Computed values

formula; space group; case; observed; functional; remark; result
half-Heusler YPdSb; F-43m; biaxial ε∥ = -2.4%, (001) plane; -; SevenNet-l3i5 (machine-learned potential); -; V/N 23.6 A^3/atom
CaCu2Se2; P-3m1; -; -; OFR2; -; enthalpy of formation -0.89 eV/atom
ordered Ga0.25In0.75As; P-3m1; under +3% shear between [1-100] and [0001]; -; r2SCAN meta-GGA; without LO-TO splitting; highest phonon wavenumber at q = 0 (without LO–TO splitting) 154 cm⁻¹
Sc2MnAuC; P4/mmm; under 4 GPa pressure; -; PBEsol+SOC; not the ground state; net magnetic moment μ 0.43 μ_B/atom
Al2TeSe4; I4/m; -1% biaxial strain in the (001) plane; -; r2SCAN meta-GGA; -; "a 7.611 Å; length of lattice vector c 6.384 Å; theoretical density 4.467 g/cm^3; average distance from each atom to its closest neighbor 2.472 Å; shortest Te nearest-neighbour distance 2.836 Å; maximum distance from Te to its first-shell neighbors 2.836 Å"
Pt2AgGa2; P-3m1; -; -; PET-OMat-S (machine-learned potential); -; V/N 17.8 A^3/atom
KAlS2; P-4m2; -; -; DFT-LDA; -; lowest zone-center optical phonon frequency (negative if imaginary) 76.99 cm⁻¹
Ca2AsN3; Cmc21; -; -; r2SCAN meta-GGA; -; "theoretical density 3.623 g/cm^3; average distance from each atom to its closest neighbor 1.984 Å; a 11.11 Å; unit-cell edge length b 6.412 Å; length of lattice vector c 5.074 Å; mean bond length at the Ca site for 4-fold coordination 2.411 Å"
YScCu2O2S2; P4mm; -; -; SevenNet-0+D3(BJ) (machine-learned potential); -; V/N 14.0 A^3/atom
LiScNiSi; F-43m; +1.2% biaxial strain in the (001) plane; -; DFT (PBEsol); -; V/N 13.1 A^3/atom
NbAs2 (niobium diarsenide); C2/m; biaxial ε∥ = +3%, (100) plane; unstrained NbAs2 (C2/m): volume 18.01 Å³/atom (295 K, diffraction); PET-OMat-S (machine-learned potential); -; V/N 19.3 A^3/atom
ordered PbSnSeS0.5Te0.5; Pmmm; -; -; mBEEF; -; enthalpy of formation -0.37 eV/atom
CsNa2I3; P-3m1; -; -; DFT (PBEsol); -; elastic Debye temperature θD 129.8 K
SrMgAgSn2; I-4m2; uniaxially strained by +1.5% along [001]; -; HSE06 hybrid DFT; -; "D(E) averaged from about 0.2 eV below to about 0.2 eV above EF 0.197 states/eV per atom; E(ε) − E(0) 1.610 meV atom⁻¹; tension-positive uniaxial stress 1.227 GPa"
GeS2 (germanium disulphide); Fdd2; under uniaxial strain of +1.6% in the [010] direction, other dimensions fixed; -; DFT (PBEsol); -; "average distance from each atom to its closest neighbor 2.231 Å; shortest S nearest-neighbour distance 2.228 Å; maximum distance from S to its first-shell neighbors 2.243 Å"
MgGa2Zn2; I4/mmm; -; -; DFT (PBEsol); without LO-TO splitting; highest phonon wavenumber at q = 0 (without LO–TO splitting) 253 cm⁻¹